{"compound": "AgBa2O8P2", "space_group": "C2/m, no. 12", "method": "HSE06", "calculated direct band gap [eV]": 2.29}
{"compound": "LuNiAs", "space_group": "F-43m", "method": "HSE06", "calculated direct band gap [eV]": 1.43, "calculated band gap in the presence of spin-orbit coupling [eV]": 0.67}
{"compound": "tetragonal CaO3Ti perovskite", "observed": "CaO3Ti (orthorhombic perovskite, Pnma): smallest direct gap = 3.5 eV (Gamma-Gamma, approximate); CaO3Ti (perovskite, Pnma): density = 4.05 g/cm³ (synthetic)", "method": "r2SCANh", "calculated direct band gap [eV]": 3.60, "ρ [g/cm³]": 4.07, "energy relative to the most stable decomposition products [meV atom⁻¹]": 17}
{"compound": "Ge3Se2S", "space_group": "P3m1", "method": "r2SCAN+rVV10", "calculated direct band gap [eV]": 0.53}
{"compound": "ordered MoSe1.5S0.5", "space_group": "R3m, no. 160", "method": "HSE06", "calculated direct band gap [eV]": 1.86, "calculated band gap in the presence of spin-orbit coupling [eV]": 1.51}
{"compound": "MoO4P", "space_group": "Cmcm, no. 63", "method": "HSE06", "calculated direct band gap [eV]": 3.31}
{"compound": "ZnGeP2", "space_group": "P-42c", "observed": "ZnGeP2 (I-42d): band gap = 2.0 eV (single crystal, absorption edge and electroreflectance); ZnGeP2 (chalcopyrite, I-42d): smallest direct gap = 2.37 eV (298 K)", "method": "HSE06", "calculated direct band gap [eV]": 1.32, "calculated band gap in the presence of spin-orbit coupling [eV]": 0.95}
{"compound": "Ga2Rb2Se3", "space_group": "C2/m, no. 12", "method": "HSE06", "calculated direct band gap [eV]": 2.01, "calculated band gap in the presence of spin-orbit coupling [eV]": 1.99}
{"compound": "Mg2SiO4", "space_group": "Imma", "observed": "Mg2SiO4 (forsterite, Pnma): band gap = 8.4 eV (single crystal), density = 3.22 g/cm³ (specific gravity)", "method": "HSE06", "calculated direct band gap [eV]": 6.60, "ρ [g/cm³]": 3.49, "energy relative to the most stable decomposition products [meV atom⁻¹]": 52}
{"compound": "CaGeNa2O4", "space_group": "Pmn21, no. 31", "method": "HSE06", "calculated direct band gap [eV]": 4.99}
{"compound": "HgO4Si2", "space_group": "P-3m1, no. 164", "method": "HSE06", "calculated direct band gap [eV]": 1.43, "calculated band gap in the presence of spin-orbit coupling [eV]": 0.22, "ρ [g/cm³]": 3.65, "energy relative to the most stable decomposition products [meV atom⁻¹]": 36}
{"compound": "Lu3O7Ta", "space_group": "P-1, no. 2", "method": "HSE06", "calculated direct band gap [eV]": 4.86}